DFT (PBE) gives trigonal Cu2CaSrSb2 (P-3m1) (-2% strain applied along the [0001] axis) a mean transverse strain of 0.304 %.
DFT-LDA gives B1 YAs a volume of 23 Å³ per atom. As measured, YAs (Fm-3m) has a volume of 24.21 Å³/atom (diffraction).
DFT (PBE) gives tetragonal ZnLi (P4/mmm) a volume of 15 Å³ per atom. As measured, ZnLi (Fd-3m) has a volume of 15.14 Å³/atom (diffraction).
r2SCAN meta-GGA gives tetragonal NbTaMgO6 (P-421m) a formation energy of -3.0 eV per atom.